Computed values

crystal, symmetry, system, functional, result, measured
orthorhombic Al3 As2 P1, "Imm2, No. 44", -, PET-OMAD-S (machine-learned potential), Voigt–Reuss–Hill shear modulus 37.41 GPa; modulus of elasticity (Hill average) 95.68 GPa; ν_H 0.279; calculated Vickers hardness (empirical relation) 5.649 GPa; longitudinal sound velocity v_l (polycrystalline) 6.090 km/s; polycrystalline transverse sound velocity 3.373 km/s, -
VBC, P-6m2, -1.2% biaxial strain in the (11-20) plane, DFT-LDA, electronic DOS in a window of about ±0.2 eV centered on the Fermi energy 0.610 states/eV per atom; mean Fermi speed 4.587 10⁵ m/s; E(ε) − E(0) 3.618 meV/atom; average in-plane stress (tensile positive) -7.330 GPa, -
trigonal Al1 In1 N2, "P3m1, No. 156", (0001) plane strained biaxially by -1.5%, PW91, calculated band gap 1.00 eV, "Al0.5In0.5N (alloy, wurtzite, P63mc): optical gap 2.56 eV (film, sputtered on sapphire, degenerate n-type 10^20-10^21 cm-3, Burstein-Moss shifted)"
Ti2Nb2CN3, Pmmm, -1% uniaxial strain along [010], DFT (PBEsol), lattice parameter along the a axis 3.061 Å; cell parameter along the b axis 4.269 Å; c-axis lattice parameter 6.147 Å; D_calc 6.936 g/cc; average nearest-neighbor distance ⟨d_NN⟩ 2.135 Å; smallest first-neighbour distance of carbon 2.135 Å, -
trigonal Sn7 Zr10, "P-31m, No. 162", -, BLYP, electronic DOS in a window of about ±0.4 eV centered on the Fermi energy 0.673 states/eV per atom, -
rhombohedral Li2 Nb1 O6 Ta1, "R3, No. 146", -, DFT (PBEsol), V/N 11.1 A^3/atom, -
monoclinic Mn1 P1 S3, "C2/m, No. 12", (001) plane strained biaxially by +3%, DFT-LDA, max. atomic spin moment m_s 4.050 Bohr magnetons, "unstrained Mn1 P1 S3 (C2/m): ordered moment 4.43 μB (for Mn, by neutron diffraction)"
orthorhombic In1 N3 Sc2, "Immm, No. 71", -2.4% strain applied along the [100] axis, DFT-LDA, electron band mass 0.38 m_e, -